First-principles data

PW91 predicts that In3GaTe4 [I-42m] (remark: doubtful: it includes the strain energy of another functional's geometry) has an E_f of -0.26 eV atom⁻¹.
PBEsol gives wurtzite CdSe [P63mc] (+1.5% biaxial strain in the (0001) plane, other dimensions held) (remark: without LO-TO splitting) a highest-frequency Γ mode without LO–TO splitting of 178 cm-1.
PBE gives BaTaO3 [Pm-3m] (+3% biaxial strain in the (111) plane) (remark: without LO-TO splitting) a highest-frequency Γ mode without LO–TO splitting of 503 cm-1.
r2SCAN+rVV10 gives half-Heusler TiCoAs (at 5 GPa) (remark: without LO-TO splitting) a highest-frequency Γ mode without LO–TO splitting of 310 cm-1.
LDA gives LiIrIn2 [Fm-3m] a density of states within about 0.2 eV of the Fermi energy of 0.354 states/eV per atom and a Fermi-surface average of v_F of 9.129 10⁵ m/s.
PBE predicts that MgZnTe2 [P-4m2] has a cell volume per atom of 32.0 Å³/atom.
PBE predicts that FeCo5Pt6 [Cmmm] (-1.5% biaxial strain in the (001) plane) has a cell volume per atom of 13.3 Å³/atom.
SevenNet-0 (machine-learned potential) gives CoPb3S4 [Cmmm] (remark: not the ground state) a bulk elastic modulus of 48 GPa.
HSE06@PBE gives Ca3PbF8 [P4/mmm] (+5.4% shear strain between [110] and [001]) a calculated E_g^dir of 6.059 eV.
PET-OMat-S (machine-learned potential) predicts that GaAlP2 [P3m1] has a cell volume per atom of 20.9 Å³/atom.
PBE gives C54-TiSi2 (+1.2% uniaxial strain along [010]) a maximum first-shell Si–neighbour separation r_max of 2.819 Å and a mean lateral strain ε_lat of -0.076 %.
PBEsol gives Sr2TiNbO6 [P4/mmm] a second-order elastic constant C33 of 363.8 GPa and a second-order elastic constant C44 of 87.67 GPa.
PBEsol gives MgPbF6 [P4/mmm] (at 1.5 GPa) a density of states within about 0.2 eV of the Fermi energy of 0.319 states/eV per atom.
r²SCAN gives MgCdZn2S4 [P3m1] (+0.75% biaxial strain in the (0001) plane) a lattice constant a of 3.966 Å, a c-axis lattice parameter of 12.89 Å, a density of 3.743 g/cm^3, an average distance from each atom to its closest neighbor of 2.381 Å, a d_min(Mg–first shell) of 2.428 Å and a maximum first-shell Mg–neighbour separation r_max of 2.455 Å.
LDA predicts that In2NAs [P-4m2] (on the lattice of In2NP) (remark: doubtful) has a density of states within about 0.2 eV of the Fermi energy of 0.135 states/eV per atom.
optB88-vdW gives ZrNbN2 [I4_1/amd] (+1% biaxial strain in the (001) plane) (remark: doubtful: it includes the strain energy of another functional's geometry) a strain energy of -10.21 meV per atom.
r2SCAN+rVV10 gives cubic Ag2O a calculated band gap of 0.24 eV. In the lab, it shows a band gap of 1.2 eV (approximate value).
PBEsol gives LuInGa2O6 [R3] (remark: doubtful: it includes the strain energy of another functional's geometry) an E_f of -2.20 eV atom⁻¹.
PBE predicts that Sr2TiCrO6 [P4/mmm] has a lattice constant a of 3.890 Å, a c-axis lattice parameter of 7.807 Å, a density of 5.215 g/cm^3, an average distance from each atom to its closest neighbor of 2.097 Å, a d_min(Cr–first shell) of 1.924 Å and a maximum first-shell Cr–neighbour separation r_max of 1.945 Å.
PET-OMat-S (machine-learned potential) gives MnRuCo2Ge2 [P-3m1] a second-order elastic constant C44 of 73.61 GPa.
r²SCAN gives a 2D sheet of Sn3Se4S2 (+1% uniaxial strain in its plane, at right angles to a shortest lattice vector) an electron affinity of 5.28 eV.
r²SCAN predicts that Ta3W2C5 [Immm] (-1% biaxial strain in the (001) plane) has a density of states within about 0.2 eV of the Fermi energy of 0.361 states/eV per atom.
PET-OMAD-S (machine-learned potential) predicts that SiC [Cc] has a cell volume per atom of 10.7 Å³/atom. In experiments on SiC (R3m), the volume is 10.33 Å³/atom (diffraction).
MACE-MPA-0 (machine-learned potential) predicts that Ta2Nb3As5 [C2/m] has a lowest optical-branch frequency at the BZ center (negative for an imaginary mode) of -40.62 cm-1.